First-principles data

PBE+D3 run on SiC2O6 (space group C222) (remark: doubtful: it includes the strain energy of another functional's geometry) finished: mixing energy relative to SiO₂ and CO₂ in the P6222 structure = -2.222 meV per atom
PBEsol run on VNbC2 (space group P-6m2) finished: bulk modulus = 286 GPa
HSE06@PBE run on (110) ZnTe surface (space group F4̄3m), thickness t = 8.5 Å finished: E_vac − E_CBM = 2.87 eV; vs experiment: ZnTe (F-43m): electron affinity = 3.53 eV
PBE run on IrCoSi4 (space group R-3m) finished: E_f = -0.46 eV atom⁻¹